Computed values

crystal & symmetry & system & experiment & method & remark & result \\
\hline
Cu$_{3}$Sn & P6$_{3}$/mmc & - & Cu3Sn (Cmcm): volume = 14.28 Å³/atom (293 K, diffraction) & LDA & - & volume per atom 13 Å³ per atom \\
SbSeI & Pnma & - & volume = 31.15 Å³/atom (diffraction) & PBE+D3(BJ) & - & volume per atom 31 Å³ per atom \\
PdTeSe & P3m1 & (11$\bar{2}$0) face, t$_{film}$ = 9.7 Å & - & PBEsol & - & work function Φ 4.6 eV \\
epsilon-CoSi & - & germanium substituting for silicon, 1/16 substitution & - & PBE & doubtful: it includes the strain energy of another functional's geometry & substitution energy 1.1 eV \\
MgSnN$_{2}$ & P3m1 & (11$\bar{2}$0) face, t$_{film}$ = 6.9 Å & bulk MgSnN2 (alloy, Fm-3m): band gap = 2.3 eV & HSE03 & - & calculated band gap 1.1 eV \\
MgCu & P4mm & (110) face, t$_{film}$ = 6.6 Å & - & r2SCAN & - & calculated band gap 0.0 eV \\
willemite-II Si$_{3}$N$_{4}$ & - & carbon substituting for nitrogen, 1/16 substitution & - & PBEsol & - & lattice parameter a 6.483 Å; average nearest-neighbor distance at the 3-coordinate dopant site 1.823 Å; volume change per atom 1.177 % \\
Ga$_{2}$AlSbAs$_{2}$ & I$\bar{4}$m2 & - & - & PBEsol & - & volume per atom 25 Å³ per atom \\
Sc4GaN5 & R-3m & - & - & PBE & - & lattice parameter a 3.170 Å; unit cell dimension c 38.35 Å \\
CaMgGe$_{2}$Si$_{2}$ & R3m & tin substituting for germanium (site 2 of 2), 1/8 substitution & - & PBEsol & - & DOS within ~0.4 eV of E$_{F}$ 0.239 states/eV per atom \\
rutile WO$_{2}$ & P4$_{2}$/mnm & nitrogen substituting for oxygen, x_N = 6.25% & - & r2SCAN & - & lattice parameter a 4.949 Å; unit cell dimension c 2.740 Å; average nearest-neighbor distance at the 3-coordinate dopant site 1.942 Å; volume change per atom 0.812 % \\
V$_{2}$CN & P4/mmm & (110) face, t$_{film}$ = 4.1 Å & - & LDA & - & DOS within ~0.2 eV of E$_{F}$ 0.924 states/eV per atom \\
Sn2S3Se & Cm & sheet, 2 layers & - & PBE+D3(BJ) & - & mean distance to the closest neighbouring atom 2.604 Å; geometric thickness (center to center of the outermost atoms) 9.004 Å; mean interlayer distance 5.890 Å \\
CuPt-ordered InGaP2 & R3m & (11-20) surface, 6.0 Å film & - & LDA & - & electron affinity 5.0 eV \\
Hf$_{2}$TiCN$_{2}$ & P3m1 & neutral hafnium vacancy (next to 6 N), relative to the pure elements, supercell of 24 atoms & - & PBEsol & - & defect formation energy 3.7 eV \\
CoPtGeSi & P2$_{1}$ & - & - & PBE & - & volume per atom 14 Å³ per atom \\